Calculated properties

CoNi4Si10 [R-3m]
functional: PET-OMat-S (machine-learned potential)
elastic modulus C44: 40.79 GPa
Poisson's ratio ν_H in the Hill approximation: 0.360
polycrystalline longitudinal sound velocity: 6.501 km/s
aggregate shear-wave velocity V_S: 3.040 km/s
θ_D from elastic constants: 431.6 K

As2In4PSb [I-42m]
functional: PET-OMAD-S (machine-learned potential)
elastic modulus C44: 34.63 GPa
Poisson's ratio ν_H in the Hill approximation: 0.297
empirical-model Hv: 3.800 GPa
polycrystalline longitudinal sound velocity: 3.991 km/s
aggregate shear-wave velocity V_S: 2.145 km/s
θ_D from elastic constants: 232.3 K

rock salt hafnium nitride [Fm-3m]
functional: PBE
elastic modulus C44: 120.1 GPa
Poisson's ratio ν_H in the Hill approximation: 0.255
polycrystalline longitudinal sound velocity: 5.948 km/s
aggregate shear-wave velocity V_S: 3.412 km/s
θ_D from elastic constants: 497.7 K
experiment: C44 = 150 GPa (rock salt), Poisson's ratio = 0.28 (sound velocity), Debye temperature = 421 K (B1, calorimetric, computed per mole of metal atoms, not per mole of all atoms, low-temperature specific heat)

CoHf2 [Fm-3m]
functional: RPBE
elastic modulus C44: 10.82 GPa
Poisson's ratio ν_H in the Hill approximation: 0.398

B2 MgSc [Pm-3m]
functional: PBE
elastic modulus C44: 54.18 GPa
direction-averaged ω_p: 4.268 eV
⟨ρλ⟩ (orientational average): 10.04 10⁻¹⁶ Ω m²
Poisson's ratio ν_H in the Hill approximation: 0.253
polycrystalline longitudinal sound velocity: 6.016 km/s
aggregate shear-wave velocity V_S: 3.458 km/s

FeMnPt6 [P4/mmm]
functional: PET-OMat-S (machine-learned potential)
elastic modulus C44: 101.8 GPa
Poisson's ratio ν_H in the Hill approximation: 0.324
polycrystalline longitudinal sound velocity: 4.098 km/s
aggregate shear-wave velocity V_S: 2.092 km/s
θ_D from elastic constants: 282.8 K

B2 AgSc
functional: PBE
elastic modulus C44: 43.14 GPa
Poisson's ratio ν_H in the Hill approximation: 0.344
polycrystalline longitudinal sound velocity: 4.356 km/s
aggregate shear-wave velocity V_S: 2.123 km/s
θ_D from elastic constants: 260.2 K

Cr3FeSi4 [R3]
functional: MACE-MPA-0 (machine-learned potential)
elastic modulus C44: 108.9 GPa

Cu6InSn [P4/mmm]
functional: MACE-MPA-0 (machine-learned potential)
elastic modulus C44: 49.49 GPa
Poisson's ratio ν_H in the Hill approximation: 0.342
polycrystalline longitudinal sound velocity: 4.292 km/s
aggregate shear-wave velocity V_S: 2.103 km/s
θ_D from elastic constants: 289.0 K

Li2NbO6V [R-3]
functional: SevenNet-0 (machine-learned potential)
elastic modulus C44: 77.29 GPa
Poisson's ratio ν_H in the Hill approximation: 0.260
polycrystalline longitudinal sound velocity: 7.357 km/s
aggregate shear-wave velocity V_S: 4.189 km/s
θ_D from elastic constants: 637.0 K

MnRh6Co [P-6m2]
functional: MACE-MPA-0 (machine-learned potential)
elastic modulus C44: 74.15 GPa
Poisson's ratio ν_H in the Hill approximation: 0.297
polycrystalline longitudinal sound velocity: 5.596 km/s
aggregate shear-wave velocity V_S: 3.005 km/s
θ_D from elastic constants: 417.5 K

LaOCl [P4/nmm]
functional: PET-OMat-S (machine-learned potential)
elastic modulus C44: 26.15 GPa
Poisson's ratio ν_H in the Hill approximation: 0.297
polycrystalline longitudinal sound velocity: 4.550 km/s
aggregate shear-wave velocity V_S: 2.443 km/s
θ_D from elastic constants: 299.9 K

Au4BrN [I-4m2]
functional: PET-MAD-S 1.6 (machine-learned potential)
elastic modulus C44: 4.13 GPa
Poisson's ratio ν_H in the Hill approximation: 0.456

Hf4GeAlC2 [P-6m2]
functional: SevenNet-l3i5 (machine-learned potential)
elastic modulus C44: 69.98 GPa

MoO9W2 [P-3m1]
functional: PET-MAD-S 1.6 (machine-learned potential)
elastic modulus C44: 191.9 GPa

TlGaS2 [P-6m2]
functional: PET-OMat-S+D3(BJ) (machine-learned potential)
elastic modulus C44: 9.24 GPa
Poisson's ratio ν_H in the Hill approximation: 0.273

ordered Cd0.5Hg0.5S [P3m1]
functional: SevenNet-0 (machine-learned potential)
elastic modulus C44: 10.34 GPa
Poisson's ratio ν_H in the Hill approximation: 0.385
polycrystalline longitudinal sound velocity: 3.356 km/s
aggregate shear-wave velocity V_S: 1.450 km/s
θ_D from elastic constants: 163.0 K

Sn2Si3Ge5 [I-4m2]
functional: MACE-MPA-0 (machine-learned potential)
elastic modulus C44: 32.88 GPa
Poisson's ratio ν_H in the Hill approximation: 0.307
empirical-model Hv: 4.239 GPa
polycrystalline longitudinal sound velocity: 4.650 km/s
aggregate shear-wave velocity V_S: 2.452 km/s
θ_D from elastic constants: 281.6 K

AuCdLiSn [F-43m]
functional: PBEsol
elastic modulus C44: 30.38 GPa
Poisson's ratio ν_H in the Hill approximation: 0.430

ordered SnS0.6Se1.4 [P3m1]
functional: SevenNet-0+D3(BJ) (machine-learned potential)
elastic modulus C44: 7.07 GPa
Poisson's ratio ν_H in the Hill approximation: 0.339

Ru3Ta [Pm-3m]
functional: PBEsol
elastic modulus C44: 189.2 GPa
Poisson's ratio ν_H in the Hill approximation: 0.298
polycrystalline longitudinal sound velocity: 5.956 km/s
aggregate shear-wave velocity V_S: 3.193 km/s
θ_D from elastic constants: 437.2 K

ordered MgS0.5Se0.5 [R3m]
functional: SevenNet-0 (machine-learned potential)
elastic modulus C44: 14.89 GPa

AgCdN [P-6m2]
functional: SevenNet-l3i5 (machine-learned potential)
elastic modulus C44: 11.70 GPa

Ge3C [P-4m2]
functional: PET-OMAD-S (machine-learned potential)
elastic modulus C44: 76.34 GPa
Poisson's ratio ν_H in the Hill approximation: 0.267
empirical-model Hv: 8.631 GPa
polycrystalline longitudinal sound velocity: 5.623 km/s
aggregate shear-wave velocity V_S: 3.171 km/s
θ_D from elastic constants: 410.1 K